## Ag₃Cu₇ (P4mm)
DFT-LDA results
average DOS within approximately ±0.2 eV of the Fermi level: 0.296 states/eV per atom

## Mg₂HfZn₃, thin film exposing the (101) face, thickness ≈ 12 Å, indexed as {310} in the underlying cubic cell, In substituted for the outermost Mg
HSE06 hybrid DFT results
average DOS within approximately ±0.2 eV of the Fermi level: 0.470 states/eV per atom

## Ca₂Ag, thin film exposing the (10-10) face, approximately 7 Å thick, with Mg on the outermost Ca sites
DFT (PBEsol) results
average DOS within approximately ±0.2 eV of the Fermi level: 0.734 states/eV per atom

## MnCo₃Ga₄(110) surface (P4/mmm), t_film = 7.9 Å
HSE06 hybrid DFT results
average DOS within approximately ±0.2 eV of the Fermi level: 0.194 states/eV per atom
spin polarisation in the vicinity of the Fermi level: 10.37 %
largest on-site spin moment: 4.022 Bohr magnetons

## Lu₂Ni₂In(100) surface (P4/mbm), t_film = 10.8 Å
HSE06 hybrid DFT results
remark: doubtful
average DOS within approximately ±0.2 eV of the Fermi level: 0.409 states/eV per atom

## Nb₇Ru(100) surface (I4/mmm), t_film = 4.6 Å
DFT (PBEsol) results
average DOS within approximately ±0.2 eV of the Fermi level: 1.315 states/eV per atom

## Nb₃B₄(100) surface (Immm), t_film = 6.3 Å
DFT (PBEsol) results
average DOS within approximately ±0.2 eV of the Fermi level: 0.406 states/eV per atom

## TlFeSe₂(100) surface (C2/m), t_film = 10.3 Å
N12 results
remark: not the ground state; doubtful
average DOS within approximately ±0.2 eV of the Fermi level: 0.788 states/eV per atom

## Sc₂Zn₂Al(100) surface (P4/mbm), t_film = 13.4 Å
SG4 results
average DOS within approximately ±0.2 eV of the Fermi level: 0.802 states/eV per atom

## RuCuO₄, thin film exposing the (010) face, ~9 Å thick ({100} of the parent tetragonal lattice), outermost O replaced by N
HSE06 hybrid DFT results
average DOS within approximately ±0.2 eV of the Fermi level: 0.242 states/eV per atom

## La₂CuSi₂ (C2/m)
DFT (PBEsol) results
average DOS within approximately ±0.2 eV of the Fermi level: 0.628 states/eV per atom
VRH shear modulus G: 48.01 GPa
Hill-averaged Young's modulus: 118.7 GPa
VRH Poisson's ratio: 0.236
vL (polycrystal): 4.796 km s⁻¹
polycrystalline transverse sound velocity: 2.819 km s⁻¹

## TiNiZnIn (F-43m)
OFR2 results
average DOS within approximately ±0.2 eV of the Fermi level: 0.515 states/eV per atom
average vF: 3.937 10⁵ m/s

## Y₂Sc₂Ge₂N(100) surface (I4/mmm), t_film = 4.3 Å
HSE06 hybrid DFT results
average DOS within approximately ±0.2 eV of the Fermi level: 0.863 states/eV per atom

## CoNiZnGe(110) surface (F-43m), t_film = 6.0 Å
BEEF-vdW results
remark: doubtful
average DOS within approximately ±0.2 eV of the Fermi level: 0.690 states/eV per atom

## Hf₂Ni₂Au (P4/mbm)
DFT-LDA results
average DOS within approximately ±0.2 eV of the Fermi level: 0.569 states/eV per atom

## Ta3WMo2 (Cmmm), (100) surface, 9.2 Å film
r2SCAN meta-GGA results
remark: doubtful
average DOS within approximately ±0.2 eV of the Fermi level: 0.807 states/eV per atom

## LaMnSi (P4/nmm)
DFT (PBEsol) results
average DOS within approximately ±0.2 eV of the Fermi level: 0.779 states/eV per atom
spin polarisation in the vicinity of the Fermi level: -65.46 %
largest on-site spin moment: 1.793 Bohr magnetons
measured: ordered moment 3.27 μB (powder, for Mn, 1.4 K, neutron diffraction)

## Ni₆BSn₂(111) surface (Fm-3m), t_film = 8.7 Å
HSE06 hybrid DFT results
average DOS within approximately ±0.2 eV of the Fermi level: 0.410 states/eV per atom

## Bi3TeSe3 (P21/m), (010) surface, 4.0 Å film
HSE06 hybrid DFT results
average DOS within approximately ±0.2 eV of the Fermi level: 0.169 states/eV per atom

## Pt₂AuSn₆(10-10) surface (P-31m), t_film = 17.3 Å
r2SCAN meta-GGA results
average DOS within approximately ±0.2 eV of the Fermi level: 0.440 states/eV per atom

## Sr₂AgGa(110) surface (P4/mmm), t_film = 13.5 Å
v2-sregTM results
remark: doubtful
average DOS within approximately ±0.2 eV of the Fermi level: 0.839 states/eV per atom

## Rh₅Pd(110) surface (P4/mmm), t_film = 5.7 Å
HSE06 hybrid DFT results
remark: doubtful
average DOS within approximately ±0.2 eV of the Fermi level: 1.044 states/eV per atom

## Ti3WIr2 (P4/mmm), (110) surface, 8.8 Å film
r2SCAN meta-GGA results
average DOS within approximately ±0.2 eV of the Fermi level: 0.827 states/eV per atom

## CaTaGe(101) surface (P4/nmm), t_film = 10.8 Å
HSE06 hybrid DFT results
average DOS within approximately ±0.2 eV of the Fermi level: 0.369 states/eV per atom